According to PET-OMat-S+D3(BJ) (machine-learned potential), the cesium silver carbide CsAgC₂ (P4₂/mmc, tetragonal) has a bulk modulus B0 of 22 GPa.
According to PET-MAD-S 1.6+D3(BJ) (machine-learned potential), C4H15B11Br6Pb (P-1) has an average volume per atom of 13.8 Å³ per atom.
According to DFT (PBEsol), Hg2SeTe (I-42m) has a formation energy per atom of -0.15 eV per atom.
At the HSE06 hybrid DFT level, ZnWSe4 (C2/c) shows a computed band gap of 0.00 eV.
According to RPA@r²SCAN, the Nb-Mn-Co compound Nb₂Mn₃Co (R3̄m, rhombohedral) has a formation energy per atom of -0.17 eV per atom.
Measurements on unstrained PbS (Fm-3m) find a density of 7.5 g/cm³ (300 K). According to r²SCAN+rVV10, the lead sulfide PbS (P6₃mc, hexagonal) (biaxial ε∥ = +1%, (0001) plane) has a lattice constant a of 4.018 Å, a cell parameter along the c axis of 16.92 Å, a D_calc of 6.717 g/cm³, an avg. NN distance rNN of 2.690 Å, a minimum first-shell coordination distance d_min of Pb of 2.690 Å and a largest Pb–ligand distance in the first coordination shell of 2.690 Å.
According to r2SCAN meta-GGA, PdNi6 (R-3m) has a formation energy per atom of 0.06 eV per atom.
According to PET-OMAD-S (machine-learned potential), the aluminum scandium indium nitride Al₃Sc₂In₂N₇ (I4/mmm, tetragonal) has an average volume per atom of 10.5 Å³ per atom.
According to DFT-LDA, the tantalum rhenium telluride Ta₄ReTe₁₀ (Cm, monoclinic) (biaxial ε∥ = -2%, (001) plane) has an average DOS within approximately ±0.4 eV of the Fermi level of 0.528 states/eV per atom.
According to rev-vdW-DF2, MoSSe₃Sn (Cm, monoclinic) has an average DOS within approximately ±0.2 eV of the Fermi level of 0.423 states/eV per atom.
According to DFT (PBEsol), the barium scandium gallium oxide Ba₂Sc₃GaO₈ (P3, trigonal) has a formation energy per atom of -2.95 eV per atom.
At the HSE06 hybrid DFT level, the lead hafnium sulfide PbHfS₃ (Pm3̄m, cubic) (remark: doubtful) shows a hole eff. mass (directional harmonic avg.) of 0.697 m_e.
At the HSE06 hybrid DFT level, the Eu-Ag-Al compound EuAgAl₃ (I4mm, tetragonal) (remark: without LO-TO splitting) shows a highest-frequency Γ mode without LO–TO splitting of 321 cm^-1.
According to rev-vdW-DF2, Ti3S2SeTe3 (R3) (on the lattice of Hf3S2SeTe3) has a reflectance R at λ = 589 nm of 42.15 %, an index of refraction n for 589 nm light of 2.538, an extinction coefficient κ (λ = 589 nm) of 2.243, an index of refraction n for 193 nm light of 1.708 and an extinction coefficient κ (λ = 193 nm) of 1.300.
According to r²SCAN+rVV10, the scandium iron oxide ScFeO₃ (P4mm, tetragonal) has a me* of 4.01 m_e.
At the r2SCAN meta-GGA level, the Mn-Pt compound Mn₅Pt (Pmmm, orthorhombic) (at the lattice parameters of Mn₅Co) shows an average DOS within approximately ±0.2 eV of the Fermi level of 0.825 states/eV per atom.
According to WC, S₅TeZn₆ (R3, rhombohedral) has an average volume per atom of 21.0 Å³ per atom.
Experimentally, unstrained AuIn2 (Fm-3m) has a volume of 22.91 Å³/atom (diffraction). At the HSE06 hybrid DFT level, the Au-In compound AuIn₂ (Fm3̄m, cubic) (biaxial ε∥ = -1.5%, (110) plane) shows an average volume per atom of 23.5 Å³ per atom.
At the r²SCAN+rVV10 level, F₆FeGe₂ (P1̄, triclinic) (biaxial ε∥ = -1%, (001) plane) shows a largest local magnetic moment (spin contribution) of 3.710 μ_B.
At the r²SCAN+rVV10 level, the nickel phosphide Ni₃P₂ (P4̄m2, tetragonal) shows an average volume per atom of 11.9 Å³ per atom.
According to r2SCAN meta-GGA, Ag₄MgS₈Si₂Zn (Amm2, orthorhombic) has a formation energy per atom of -0.68 eV per atom.
At the PBEsol+D3 level, defect chalcopyrite Al₂CdS₄ (I4̄, tetragonal) (remark: doubtful) shows a hole eff. mass (directional harmonic avg.) of 1.879 m_e.
According to GFN1-xTB (tight binding), HfS₁₂Se₄TaW₆ (Imm2, orthorhombic) (at a pressure of 0.5 GPa) has an average DOS within approximately ±0.4 eV of the Fermi level of 0.272 states/eV per atom.
At the r2SCAN meta-GGA level, the In-Co-Au-Sn compound In₂CoAu₃Sn₃ (P3m1, trigonal) (at the lattice parameters of In₂AgAu₃Sn₃) (remark: doubtful) shows a spin polarization around the Fermi energy of -42.65 %.
When AlSb (F-43m) is measured, the density is 4.26 g/cm³ (cubic, 298 K) and a = 6.13 Å (single crystal, 300 K). At the r2SCAN meta-GGA level, the aluminum antimonide AlSb shows a D_calc of 4.191 g/cm³, an avg. NN distance rNN of 2.675 Å, a lattice constant a of 6.177 Å and an average Sb-site bond length (4 nearest neighbors) of 2.675 Å.
According to PET-OMat-S (machine-learned potential), the Mn-Ni compound Mn₃Ni₅ (Cmmm, orthorhombic) (uniaxially strained by +1% along [010]) has a total energy per atom referenced to zero strain of 0.394 meV per atom and a longitudinal stress in uniaxial tension (+) or compression (−) of 1.123 GPa.
At the DFT-LDA level, Si3N (Cmmm) (at 1.5 GPa) shows a computed band gap of 0.00 eV.
At the HSE06 hybrid DFT level, the Zr-Au compound ZrAu₂ (Cmmm, orthorhombic) (remark: doubtful: it includes the strain energy of another functional's geometry) shows a formation energy per atom of -0.53 eV per atom.
At the SOGGA level, the Ce-Co-Zn compound Ce₃Co₂Zn₂ (C2/m, monoclinic) shows a computed band gap of 0.00 eV.
At the DFT (PBEsol) level, CCo₂Pb₂Y₂ (C2/m, monoclinic) shows an average DOS within approximately ±0.2 eV of the Fermi level of 0.679 states/eV per atom.
According to r2SCAN meta-GGA, Mn4NiC2As (P-6m2) (+1.6% biaxial strain in the (11-20) plane, other dimensions held) has an average DOS within approximately ±0.2 eV of the Fermi level of 0.578 states/eV per atom, a spin polarization around the Fermi energy of -32.43 % and a largest local magnetic moment (spin contribution) of 2.966 μ_B.
At the MACE-MPA-0 (machine-learned potential) level, the lead titanium oxide PbTi₄O₉ (C2, monoclinic) (remark: without LO-TO splitting) shows a highest-frequency Γ mode without LO–TO splitting of 791 cm^-1.